Simulation summary

## rock-salt PbSe in Fm-3m, +4.5% uniaxial strain along [001]
PBEsol results
volume: 29.4 Å³/atom
observed: unstrained PbSe (Fm-3m): volume = 28.71 Å³/atom (diffraction)

## wurtzite CdSe in P63mc, -2% biaxial strain in the (0001) plane
PET-OMat-S (machine-learned potential) results
volume: 29.2 Å³/atom
observed: unstrained CdSe (P63mc): volume = 28.05 Å³/atom (diffraction)

## Li2CN2 in I4/mmm, +1.5% biaxial strain in the (001) plane
PET-MAD-S 1.6 (machine-learned potential) results
volume: 11.9 Å³/atom
observed: unstrained Li2CN2 (I4/mmm): volume = 11.78 Å³/atom (diffraction)

## rock-salt strontium selenide in Fm-3m, cubic, at 8 GPa
PET-OMat-S (machine-learned potential) results
volume: 27.1 Å³/atom
observed: SrSe (Fm-3m) at ambient pressure: volume = 30.23 Å³/atom (diffraction)